Crystal & Space group & System & expt. & Method & Remark & Theoretical lowest direct band-gap energy E$_{dir}$ [eV] \\
\hline
GeMgTe$_{3}$ & Pm & -1.2% biaxial strain in the (001) plane & - & DFT-LDA & doubtful: the gap is so narrow that the bands may be crossed or inverted & 0.201 \\
BiGaO3 & I4/mcm & at 9 GPa & - & HSE06@PBE & - & 2.659 \\
KO$_{3}$Ta & Pm-3m & - & smallest direct gap = 4.15 eV (295 K, spectroscopic ellipsometry) & GW (G₀W₀@PBE) & - & 3.864 \\
ordered Ge$_{0.5}$Si$_{0.5}$C & P3m1 & - & - & HSE06@PBE & - & 3.663 \\
BiI$_{6}$Sb & - & 2D sheet, +0.8% biaxial strain in its plane & - & HSE06 hybrid DFT & - & 3.083 \\
Cd$_{2}$O$_{4}$S & P2/c & - & - & HSE06@PBE & - & 3.281 \\
AsGa$_{3}$P$_{2}$ & P3m1 & +3.6% shear strain between [1-100] and [0001] & - & HSE06@PBE & - & 2.013 \\
GeSi5N8 & Pm & +1.12% shear strain between [001] and [010] & - & PBE0@PBE & - & 6.375 \\
AsIn$_{3}$P$_{2}$ & Cm & -3% biaxial strain in the (001) plane & - & HSE06@PBE & - & 0.939 \\
KLiAgI3 & Pmm2 & - & - & PBE+D3 & - & 2.455 \\
AgLaO$_{6}$Ti$_{2}$ & P4/mmm & +3.6% biaxial strain in the (001) plane, other dimensions held & - & GGA-PBE & - & 2.018 \\
Y2AsPS8 & I-4m2 & - & - & HSE06@PBE & - & 1.498 \\